First-principles data

[DFT-PBEsol] Ruddlesden–Popper Cl2Co2O5Sr3 (remark: doubtful): maximum site-projected spin moment = 1.234 Bohr magnetons
[DFT-r2SCAN] Mn2O6S (P42/mnm): maximum site-projected spin moment = 3.680 Bohr magnetons
[HSE03] Cu2FeSnSe4 (I-42m), +1.5% biaxial strain in the (001) plane, other dimensions held: maximum site-projected spin moment = 3.374 Bohr magnetons
[DFT-HSE06] BiMnSbTe4, isolated sheet: maximum site-projected spin moment = 4.453 Bohr magnetons
[DFT-PBE] GeMnS2 (Pmmm): maximum site-projected spin moment = 4.492 Bohr magnetons
[DFT-r2SCAN] BO4SrV (Ccc2): maximum site-projected spin moment = 1.860 Bohr magnetons
[DFT-HSE06] Cr2AlNbSe6 (R3), +1.5% biaxial strain in the (0001) plane, other dimensions held: maximum site-projected spin moment = 3.070 Bohr magnetons
[SCAN] LMP (I-4): maximum site-projected spin moment = 4.511 Bohr magnetons [experiment: LiMnPO4 (olivine, Pnma): ordered moment = 5.2 μB (for Mn, neutron diffraction)]
[PBE+U] Gd4MgRu (F-43m): maximum site-projected spin moment = 7.090 Bohr magnetons
[DFT-PBE] double perovskite strontium nickel tungstate (I4/m), at 10 GPa: maximum site-projected spin moment = 1.574 Bohr magnetons [experiment: Sr2NiWO6 (tetragonal B-site ordered double perovskite, I4/m) at ambient pressure: ordered moment = 1.9 μB (for Ni, 1.5 K, neutron powder diffraction)]
[DFT-HSE06] H12CuGeN2O6 (P-1), on the lattice of H12CuSnN2O6: maximum site-projected spin moment = 0.707 Bohr magnetons
[DFT-PBE] ScCo3Al9 (R32): maximum site-projected spin moment = 0.000 Bohr magnetons